Computed values

Calculations on NaLiB2H8 in #38 with DFT-PBE (remark: doubtful: it includes the strain energy of another functional's geometry) yield a formation energy per atom of -0.3 eV/atom.
With PET-OMAD-S (machine-learned potential), we obtain for N-phase NaNbO3 a shear modulus (VRH average) of 52.71 GPa, an E_VRH of 136.5 GPa, a c11 of 204.1 GPa, a c12 of 72.60 GPa, a c13 of 64.01 GPa and a c33 of 188.7 GPa.
With PBE+D3, we obtain for Al3P2As in #156 ([11-20]–[1-100] shear strain: +1.12%) a m_h* (harmonic average over directions) of 0.362 m0.
With DFT-PBE, we obtain for Li2MnV3O8 in R3m (at 8 GPa) a unit-cell parameter a of 5.709 angstrom, a cell parameter along the c axis of 14.45 angstrom, a density of 4.270 g/cm^3, an average nearest-neighbour interatomic distance of 1.912 angstrom, a shortest center-to-vertex distance in the Li coordination polyhedron of 1.872 angstrom and a longest center-to-vertex distance in the Li coordination polyhedron of 2.051 angstrom.
With DFT (LDA), we obtain for WHf3O8 in #10 a formation energy per atom of -3.5 eV/atom.
Calculations on SiSe2 in #5 (+2% (001) biaxial strain) with DFT-PBEsol yield a longest center-to-vertex distance in the Si coordination polyhedron of 2.336 angstrom and a (001) out-of-plane strain of -0.874 %.
Calculations on cubic SrF2 in Fm-3m (+2% biaxial strain in the (110) plane, other dimensions held) with DFT-PBEsol yield an ε(0) of 8. When unstrained SrF2 (Fm-3m) is measured, the static permittivity is 6.465 (300 K, capacitance at 1 kHz).
With PET-OMAD-S (machine-learned potential), we obtain for PbCdSe2 in #8 (remark: doubtful: it includes the strain energy of another functional's geometry) a formation energy per atom of -0.4 eV/atom.
With hybrid DFT (HSE06), we obtain for tetragonal PbTiO3 a theoretical direct gap E_g,dir of 3.339 eV.
With DFT (r2SCAN), we obtain for AlGaHfMoO8 in #8 (+2.4% (010) biaxial strain) (remark: doubtful) a m_h* (harmonic average over directions) of 5.972 m0.
With rSCAN, we obtain for MoN in P63/mmc (+2% biaxial strain in the (0001) plane) (remark: doubtful: it includes the strain energy of another functional's geometry) an E(ε) − E(0) of 7.770 meV per atom.
With SevenNet-0 (machine-learned potential), we obtain for LuLaSn6 in #123 a formation energy per atom of -0.5 eV/atom.
With revPBE, we obtain for TiSiO4 in #65 a m_h* (harmonic average over directions) of 1.911 m0.
With SCAN, we obtain for TaW2MoSi8 in P2/m (remark: doubtful: it includes the strain energy of another functional's geometry) a formation energy per atom of -0.3 eV/atom.
With DFT-PBEsol, we obtain for marcasite FeS2 in Pnnm (remark: without LO-TO splitting) a highest phonon wavenumber at q = 0 (without LO–TO splitting) of 481 cm^-1. In the lab, it shows a highest zone-centre phonon of 455 cm⁻¹ (Raman scattering).
With DFT-PBE, we obtain for TaMoCo3Ni3 in #6 a density of states N(E) averaged over approximately E_F ± 0.2 eV of 0.720 states/eV per atom.